orthorhombic scandium oxychloride in Pmmn, no. 59, 2D sheet, layer count 2 | DFT-LDA | EA 4.37 eV
monoclinic InGa<sub>3</sub>As<sub>2</sub>Sb<sub>2</sub> in C2, no. 5, neutral In<sub>As</sub>, 32 atoms per supercell, pure elements as reference | HSE06 hybrid DFT (remark: doubtful: it includes the strain energy of another functional's geometry) | formation enthalpy 2.29 eV
tetragonal La<sub>2</sub>AsSe(110) surface in P4/mmm, no. 123, 9.1 Å thick | DFT (PBEsol) (remark: doubtful) | WF 2.93 eV
hexagonal NaH<sub>3</sub>PNO<sub>3</sub> in P6<sub>3</sub>, no. 173, Sr<sub>Na</sub>, 1 out of 6 | vdW-DF-C09 (remark: doubtful: it includes the strain energy of another functional's geometry) | ΔE<sub>sub</sub> 1.19 eV
tetragonal Zn<sub>2</sub>SnGeAs<sub>4</sub>(100) surface in I-4, no. 82, 8.6 Å thick | r²SCAN+D3(BJ) | EA 4.81 eV
rhombohedral Cr2Se3 in R-3, Co substituting for Cr (site 2 of 3), 12.5% Co | HSEsol | total spin moment per cell 21.05 Bohr magnetons | largest local magnetic moment (spin contribution) 3.270 Bohr magnetons
tetragonal BaRh<sub>4</sub>Sn<sub>6</sub>(001) surface in I-42m, no. 121, 4.8 Å thick | optB88-vdW (remark: doubtful: it includes the strain energy of another functional's geometry) | surface energy γ 0.96 J/m²
monoclinic Mg<sub>3</sub>ZnIn(100) surface in C2/m, no. 12, 10.0 Å thick | r2SCAN meta-GGA | WF 3.54 eV
trigonal LaPdPb in P31m, no. 157, Sn<sub>Pb</sub>, 1 out of 9 | HSE06 hybrid DFT (remark: doubtful: it includes the strain energy of another functional's geometry) | ΔE<sub>sub</sub> -0.43 eV
Mo4SSe6Te in Pm, neutral Mo vacancy (site 4 of 4), 24-atom cell, from the pure elements | r²SCAN+SOC (remark: doubtful: it includes the strain energy of another functional's geometry) | formation enthalpy 5.12 eV
monoclinic PtPdSe<sub>2</sub>S<sub>2</sub> in C2/m, no. 12 | DFT-LDA (remark: doubtful: the gap is so narrow that the bands may be crossed or inverted) | calculated E<sub>g</sub> 0.13 eV
orthorhombic Li<sub>2</sub>MgBr<sub>4</sub> in Cmmm, no. 65, Bi<sub>Mg</sub>, 1 out of 8 | MGGAC (remark: doubtful: differences from other cells or methods may come from unequal k-meshes, smearings or other settings) | largest local magnetic moment (spin contribution) 0.469 Bohr magnetons
monoclinic Rb<sub>2</sub>IrO<sub>2</sub>F<sub>4</sub> in C2/m, no. 12, N<sub>O</sub>, 1 out of 8 | HSE06 hybrid DFT (remark: doubtful) | calculated largest energy gap near the Fermi level 1.756 eV
orthorhombic Mn<sub>5</sub>Co<sub>3</sub> in Cmmm, no. 65, neutral Co<sub>Mn</sub> (site 3 of 3), 32-atom simulation cell | DFT (PBEsol) (remark: doubtful) | density of states N(E) averaged over approximately E<sub>F</sub> ± 0.4 eV 0.993 states/eV per atom | electron spin polarization in an energy window around E<sub>F</sub> -13.69 % | total spin moment per cell 3.84 Bohr magnetons | largest local magnetic moment (spin contribution) 1.944 Bohr magnetons
triclinic calcium manganese pyrophosphate in P-1, no. 2, Cl<sub>O</sub> (site 7 of 7), 1 out of 28 | HISS (remark: doubtful) | calculated largest energy gap near the Fermi level 3.339 eV
ε-InSe in P-6m2, Zr substituting for In (site 1 of 2), 1 in 16 | HISS | calculated largest energy gap near the Fermi level 0.987 eV | calculated highest occupied to lowest unoccupied eigenvalue gap 0.000 eV | largest local magnetic moment (spin contribution) 0.370 Bohr magnetons [lab value: undoped InSe (P-6m2): band gap = 1.31 eV (4 K, near-band-edge photoluminescence peak)]
orthorhombic YNiAl<sub>2</sub> in Cmmm, no. 65 | DFT (PBEsol) | enthalpy of formation -0.59 eV atom⁻¹
MgInSnBi, (110)-cut slab, around 7 Å in thickness, indices relative to the ordered structure's axes, outermost In exchanged for Pb | HSE06 hybrid DFT | calculated E<sub>g</sub> 0.00 eV
tetragonal TiCo<sub>2</sub>Al<sub>5</sub> in I4/mmm, no. 139, Ru<sub>Co</sub>, 1 out of 8 | DFT (PBEsol) | density of states N(E) averaged over approximately E<sub>F</sub> ± 0.4 eV 0.514 states/eV per atom
cubic CoNiCuAl(110) surface in F-43m, no. 216, 6.0 Å thick | PBEsol+DMFT | calculated E<sub>g</sub> 0.00 eV
monoclinic Ba<sub>9</sub>Ge<sub>4</sub>O in C2/m, no. 12, neutral V<sub>Ge</sub>, 28-atom simulation cell | HSE06 hybrid DFT | calculated highest occupied to lowest unoccupied eigenvalue gap 0.000 eV
MgZn4Se4Te in Imm2 | HSE06 hybrid DFT | calculated E<sub>g</sub> 2.13 eV
Pd3Au in I4/mmm, (100) surface, 3.9 Å film | DFT (PBEsol) | WF 5.36 eV
tetragonal Ti<sub>2</sub>VC<sub>3</sub> in I4/mmm, no. 139 | HSE06 hybrid DFT | density of states N(E) averaged over approximately E<sub>F</sub> ± 0.4 eV 0.264 states/eV per atom